crystal, symmetry, case, lab value, functional, cell volume per atom [Å³/atom]
ZrRh2Ga, Immm, -, -, r²SCAN, 15.5
TaO, R-3m, at 8 GPa, TaO (Fm-3m) at ambient pressure: volume = 10.50 Å³/atom (diffraction), HISS, 10.5
PbTe2, I4/mcm, -, -, HSE, 33.3
Sr3Ca3CoCu2Al3, Cm, at 1 GPa, -, HSE03+SOC, 30.0
LaAuSO2, P21, -, -, MACE-MPA-0 (machine-learned potential), 20.1
AlBP2, R3m, at 6 GPa, -, PET-OMAD-S (machine-learned potential), 15.0
osbornite (TiN), -, +1% biaxial strain in the (001) plane, unstrained TiN (Fm-3m): volume = 9.49 Å³/atom (diffraction), PET-MAD-S 1.6 (machine-learned potential), 9.7
PdPtIn2, Fm-3m, -, -, HSE, 17.5